K2WO2F4 (space group No. 12); r2SCAN; static dielectric constant: 10.0
CdSiN2 (space group No. 122), (001) in-plane biaxial strain of +1.2%; SOGGA; static dielectric constant: 11.6
barium calcium telluride (Ba3CaTe4) (space group No. 65), (001) in-plane biaxial strain of -1%; r2SCAN; static dielectric constant: 12.4
MgCd3S2Se2 (space group No. 6); r2SCAN; static dielectric constant: 8.6
In2AlBP4 (space group I-42m); PBEsol (remark: doubtful); static dielectric constant: 13.5
calcium cadmium aluminum selenide (CaCd2Al2Se6) (space group No. 1); r2SCAN; static dielectric constant: 9.2
Bi2GaO4F (space group No. 12); r2SCAN; static dielectric constant: 91.8
barium strontium copper oxide (BaSrCu4O4) (space group No. 119); PBEsol; static dielectric constant: 20.2
KAsF4 (space group No. 5), +1.5% (001) biaxial strain, out-of-plane dimension fixed; r2SCAN+D3(BJ)-ATM; static dielectric constant: 6.1
lanthanum lutetium aluminum oxide (La2LuAlO6) (space group No. 148); PBEsol; static dielectric constant: 33.6
BaO (space group P42/mnm); PBEsol; static dielectric constant: 9.0 [experiment: BaO (cubic): static permittivity = 34 (at 1 MHz)]
BTaO4 (space group No. 216); PBEsol; static dielectric constant: 4.8
scandium aluminum nitride (ScAl3N4) (space group No. 160); PBEsol; static dielectric constant: 10.1 [experiment: Sc0.25Al0.75N (alloy, wurtzite, P63mc): static permittivity = 22 (film, along c, 300 K, capacitance-voltage)]
SrHOI (space group P63mc), at 6 GPa; r2SCAN; static dielectric constant: 6.3
Ca2PCl (space group No. 166); PBEsol; static dielectric constant: 14.1
intermetallic K3Ag3Bi2 (space group No. 166); r2SCAN; static dielectric constant: 14.0
titania-II, +2.4% [010] uniaxial strain; r2SCAN; static dielectric constant: 62.6 [experiment: unstrained TiO2 (rutile, P42/mnm): static permittivity = 100 (static)]
MgZn3STe3 (space group No. 160); r2SCAN+D3(BJ)-ATM; static dielectric constant: 9.5
Zn5Se3Te2 (space group No. 44); PBEsol (remark: doubtful); static dielectric constant: 11.1
Mg2SnGeN4 (space group No. 31), -1.5% strain along the [100] axis, no transverse cell relaxation; r2SCAN; static dielectric constant: 9.0
SrLaPSe (space group No. 160), (0001) in-plane biaxial strain of +1.6%; r2SCAN; static dielectric constant: 18.7
lanthanum yttrium tantalum oxide (LaYTa2O8) (space group No. 3), (001) in-plane biaxial strain of -2.4%; r2SCAN; static dielectric constant: 15.6
yttrium lutetium vanadium oxide (YLuV2O8) (space group No. 119); r2SCAN+D3(BJ)-ATM; static dielectric constant: 11.3
beryllium carbide (Be2C3) (space group No. 58), +3.6% [010] uniaxial strain; LDA; static dielectric constant: 13.5